First-principles data

Within r2SCAN, scheelite-type ZrSiO4 (remark: without LO-TO splitting) is found to have a maximum zone-center phonon frequency (no LO-TO splitting) of 890 cm-1. In the lab, it shows a highest zone-centre phonon of 887 cm⁻¹ (298 K, Raman).

monoclinic CoB2O4 (C2/c, No. 15) was studied in PBEsol (remark: not the ground state; without LO-TO splitting), where its maximum zone-center phonon frequency (no LO-TO splitting) equals 1117 cm-1.

Within PET-OMAD-S (machine-learned potential), monoclinic ordered Sr0.25Ca0.75Ge (Cm, No. 8) (-2% uniaxial deformation along [100]) (remark: without LO-TO splitting) is found to have a maximum zone-center phonon frequency (no LO-TO splitting) of 213 cm-1.

Within r2SCAN, trigonal RbGeSbBr6 (P312, No. 149) (remark: without LO-TO splitting) is found to have a maximum zone-center phonon frequency (no LO-TO splitting) of 187 cm-1.

tetragonal Rb3CdH5 (I4/mcm, No. 140) was studied in r2SCAN (remark: without LO-TO splitting), where its maximum zone-center phonon frequency (no LO-TO splitting) equals 1432 cm-1.

Within r2SCAN, cubic Zr3Sn (Pm-3m, No. 221) (remark: without LO-TO splitting) is found to have a maximum zone-center phonon frequency (no LO-TO splitting) of 181 cm-1.

rhombohedral CsLaIn2I6 (R3, No. 146) ((0001) biaxial strain, ε = +0.8%) was studied in r2SCAN (remark: without LO-TO splitting), where its maximum zone-center phonon frequency (no LO-TO splitting) equals 125 cm-1.

hexagonal NbIrCo (P63/mmc, No. 194) was studied in LDA (remark: without LO-TO splitting), where its maximum zone-center phonon frequency (no LO-TO splitting) equals 262 cm-1.

tetragonal NbAu4 (I4/m, No. 87) (-0.8% uniaxial deformation along [001]) was studied in PBEsol (remark: without LO-TO splitting), where its maximum zone-center phonon frequency (no LO-TO splitting) equals 166 cm-1.

CuZn2GaTe4 (I-42m) (+0.8% biaxial strain in the (100) plane) was studied in r2SCAN (remark: without LO-TO splitting), where its maximum zone-center phonon frequency (no LO-TO splitting) equals 199 cm-1.

Within PBEsol, tetragonal ordered In0.5Ga0.5S (I4/mcm, No. 140) (remark: without LO-TO splitting) is found to have a maximum zone-center phonon frequency (no LO-TO splitting) of 373 cm-1.

HfNbSi2C4 (P3m1) (-2.25% biaxial strain in the (0001) plane) was studied in r2SCAN (remark: without LO-TO splitting), where its maximum zone-center phonon frequency (no LO-TO splitting) equals 830 cm-1.

monoclinic In2AlGaP3As (Cm, No. 8) was studied in PBEsol (remark: without LO-TO splitting), where its maximum zone-center phonon frequency (no LO-TO splitting) equals 397 cm-1.

Within rVV10, MoCl6 (R-3) (at 8 GPa) (remark: without LO-TO splitting) is found to have a maximum zone-center phonon frequency (no LO-TO splitting) of 403 cm-1.

Within PBEsol, tetragonal Ce4Mn4SiGe3 (I4mm, No. 107) (at a pressure of 10 GPa) (remark: without LO-TO splitting) is found to have a maximum zone-center phonon frequency (no LO-TO splitting) of 393 cm-1.

Within HSE06, orthorhombic SnSTe (I212121, No. 24) (-3% uniaxial deformation along [100]) (remark: without LO-TO splitting) is found to have a maximum zone-center phonon frequency (no LO-TO splitting) of 337 cm-1.